Task: estimate the GFN1-xTB (tight binding) result for GeSi₅ (I-4m2) (under 1 GPa pressure).
Answer: atomic volume 22.1 Å³ per atom

Task: estimate the DFT-HSE06 result for Sr₂Fe₂OSe₂F₂ (I4/mmm) (under 12 GPa pressure) (remark: doubtful).
Answer: calculated E_gap 1.08 eV

Q: What does rMGGAC give for ZnSeF (C2)?
A: The calculated E_gap is 2.27 eV.

Q: What does PET-OMat-S (machine-learned potential) give for the Hf-Fe-Rh compound Hf₂FeRh (P4/mmm)?
A: The bulk modulus K is 167 GPa.

Task: estimate the DFT (LDA) result for the Sc-Ti compound ScTi₅ (P-62m) (fixed ScHf₅ cell).
Answer: calculated E_gap 0.00 eV

Task: estimate the SevenNet-l3i5 (machine-learned potential) result for Hf₂Zr₃TiN₆ (hafnium zirconium titanium nitride) (P-62m).
Answer: elastic constant C44 118.2 GPa, Poisson's ratio from the Hill-averaged bulk and shear moduli 0.287, vL (polycrystal) 7.043 km s⁻¹, vt (polycrystal) 3.851 km s⁻¹ and Debye temperature derived from elastic moduli 563.7 K

Q: What does mBEEF give for Ca₄SeTe₃ (Cmmm)?
A: The enthalpy of formation is -1.91 eV atom⁻¹.

Task: estimate the r2SCAN+D3(BJ)-ATM result for scheelite-type lutetium orthovanadate.
Answer: calculated smallest direct gap 2.945 eV
In the lab, LuVO4 (I41/amd) shows an optical gap of 3.76 eV (at an unstated temperature, by optical absorption, on a single crystal).

Task: estimate the DFT-PBEsol result for BeZn3S2Se2 (Amm2).
Answer: static relative permittivity 9.2

Task: estimate the DFT-HSE06 result for LaScO₃ (lanthanum scandate) (P-6m2).
Answer: calculated E_gap 2.92 eV
When LaScO3 (Pnma) is measured, the band gap is 6.0 eV (onset of optical conductivity).

Task: estimate the DD-r2SCANH result for H3SI (R3m).
Answer: calculated E_gap 5.80 eV

Task: estimate the PET-OMAD-S (machine-learned potential) result for MgCdO₂ (magnesium cadmium oxide) (R-3m) (+1.6% biaxial strain parallel to (0001)).
Answer: atomic volume 11.4 Å³ per atom